Simulation summary

crystal	space group	case	functional	remark	result	experiment
Zn3BeAlAsS4	P21	-	HSE06	-	computed band gap 3.60 eV	-
TlAg₃Zn₈Al₄Te₁₆	P4̄m2	-	HSEsol	-	density 5.56 g/cm³	-
Tl2Mg24Te13Se13	R3	-	HSEsol	-	volume 29.8 Å³/atom	-
(1 2 0)-oriented Cs₂CdTe₂ surface	Ibam	-	r²SCAN+rVV10	-	surface energy 0.23 J/m2	-
Zn2GeO4	R-3	-	r²SCAN	-	hole self-trapping energy 0.52 eV; depth of the self-trapped hole's level 1.45 eV	-
Co3Ni2Pt4	C2/m	-	r²SCAN	-	density 15.18 g/cm³; energy above competing phases 57 meV/atom; cohesive energy 5.21 eV/atom; states at Fermi level 0.87 per eV per atom	-
delta-BiB₃O₆	-	-	HSE06+D3	-	volume 8.6 Å³/atom	BiB3O6 (C2): volume 11.13 Å³/atom (diffraction)
Sc3RhS6	F222	-	G0W0 with the Wannier-Mott model (from r²SCAN)	with the binding by the Wannier-Mott model	energy of the lowest direct exciton by G0W0 and the Bethe-Salpeter equation 2.03 eV	-
Zn₂₄Be₃S₂₆	Cm	point defect V_Zn (q = 0), Zn-rich	r²SCAN	-	defect formation energy -0.16 eV	-
ZnBeS2	Pmn21	-	QSGW	-	least direct gap by QSGW 5.05 eV	-
InGa3Se5	P3m1	(01-13) surface	r²SCAN+rVV10	may be polar	surface energy 0.59 J/m2	-
CuZnRhO₃	R3m	-	HSE06	-	computed band gap 2.74 eV	-
Be₃SiPS₂Cl₃	I2₁2₁2₁	-	r²SCAN+rVV10	-	energy of formation -1.19 eV/atom	-
NaSbS₂	R3̄	-	HSE06	-	net moment 0.00 μB/atom	-
Mn₂GaO₆	Pbcn	-	r²SCAN	-	net moment 0.56 μB/atom	-
Zr₂TiN	Immm	-	r²SCAN	-	density 5.99 g/cm³; energy above competing phases 31 meV/atom; cohesive energy 6.25 eV/atom; states at Fermi level 0.60 per eV per atom	-
In2(CN2)3	P63/mcm	-	HSE06	-	computed band gap 1.75 eV	-
6H-perovskite Ba₃CeIr₂O₉	-	-	r²SCAN	-	energy above competing phases -8 meV/atom	-
(1 0 0)-oriented MoZn₄In₇Sn₄Sb₁₆ surface	P4̄	-	r²SCAN+rVV10	-	surface energy 0.58 J/m2	-
Na₆Sr₄TaSbO₁₂	F222	-	r²SCAN	-	density 4.95 g/cm³; energy above competing phases 13 meV/atom; cohesive energy 4.86 eV/atom	-
Si₃PH	P3m1	-	r²SCAN+rVV10	-	barrier to sliding 1.52 meV/Å²; barrier to sliding, at the harder gap if there are two 1.52 meV/Å²	-
HfZrRu₂	Fm3̄m	-	r²SCAN	-	energy of formation -0.79 eV/atom	-
Y2HfS5	Pnma	-	r²SCAN	-	binding energy of a hydrogen-like donor 36.9 meV; orbital radius of a hydrogen-like donor 10.9 Å; static permittivity that screens a point charge 17.8	-
YCu₂ScSe₄	P3m1	point defect V_Cu	a hydrogen-like model (on r²SCAN's band mass)	a hydrogen-like estimate	defect's acceptor level, above the valence-band top 0.02 eV; defect's deepest level, from the nearer band edge 0.02 eV	-